rVV10 gives SbBN2 (Cm) (on the lattice of AlBN2) (remark: doubtful: the result may have an error that comes from the set-up or the analysis) a mean first-shell distance at the Sb site of 2.152 Å.
GGA-PBEsol gives Pd2GeSi (P2_1) a ⟨dNN⟩ (Pd site, 13-fold coordination) of 2.843 Å.
SevenNet-l3i5 (machine-learned potential) gives Al3InAsSb3 (R3m) a minimum optical phonon frequency ω_min at the Γ point (imaginary modes negative) of 29.74 1/cm.
As measured, HgS (α (cinnabar), P3121) has a formation enthalpy of -0.302 eV/atom (298 K). WC predicts that wurtzite HgS (initial structure: wurtzite) (remark: doubtful: it includes the strain energy of another functional's geometry) has a ΔHf of -0.2 eV per atom.
GFN1-xTB (tight binding) gives WMo3S5Se3 (Pm) (+3% uniaxial strain along [010]) (remark: doubtful: it relaxed to a cell whose proportions differ from the given one's by over 8%) an E_strain of 6.879 meV/atom and an applied uniaxial stress (σ > 0 for tension) of 3.897 GPa.
In experiments on unstrained Lu2Si2O7 (C2/m), the optical gap is 7.15 eV (10 K, exciton peak in synchrotron VUV luminescence excitation). GGA-PBE gives beta-Lu2Si2O7 (+2% biaxial strain parallel to (001)) a computed lowest direct bandgap of 4.641 eV.
PET-OMat-S (machine-learned potential) gives PtNi3Ge4 (P4/mmm) a C11 of 123.5 GPa, a C12 of 117.4 GPa, a C13 of 114.2 GPa, a C33 of 125.8 GPa and a C44 of -12.77 GPa.
GGA-PBEsol predicts that Rb2O6BrCl (Cm) has a calculated density of 3.630 g cm⁻³, a mean nearest-neighbor separation of 1.873 Å, a lattice constant a of 6.477 Å, a cell length b of 6.081 Å, a c-axis length of 8.914 Å and a cell angle beta (conventional cell) of 95.11 degrees.
PBE+D3(BJ) predicts that PbSiP2 (R3m) has a minimum optical phonon frequency ω_min at the Γ point (imaginary modes negative) of 61.04 1/cm.
PET-OMat-S (machine-learned potential) gives Ni2InSb (Immm) (at 6 GPa) a cell volume per atom of 16 Å^3/atom.
GGA-PBEsol predicts that AlCu2InO4 (C2/m) has a calculated density of 5.855 g cm⁻³, a mean nearest-neighbor separation of 1.887 Å, a lattice constant a of 11.52 Å, a cell length b of 3.053 Å, a c-axis length of 5.425 Å and a cell angle beta (conventional cell) of 98.25 degrees.
In experiments on ZnSe (P63mc), the band gap is 2.8 eV (wurtzite). GW (G0W0@PBE) gives wurtzite ZnSe a computed bandgap energy of 2.1 eV.
MACE-MPA-0 (machine-learned potential) predicts that LiCsTe2 (P6_3/mmc) has a minimum optical phonon frequency ω_min at the Γ point (imaginary modes negative) of -27.61 1/cm.
GGA-PBEsol predicts that Zn4CI4 (I4/mmm) has a ΔHf of 0.3 eV per atom.
Experimentally, unstrained Cr2As (P4/nmm) has a volume of 13.64 Å³/atom (diffraction). PET-OMat-S (machine-learned potential) gives Cr2As (P4/nmm) (-1% biaxial strain parallel to (001)) a cell volume per atom of 13 Å^3/atom.
GGA-PBE gives HfZrSiGeO8 (I-4m2) (+3.6% biaxial strain in the (001) plane, other dimensions held) (remark: doubtful) a direction-averaged hole mass mh (harmonic mean) of 2.611 m₀.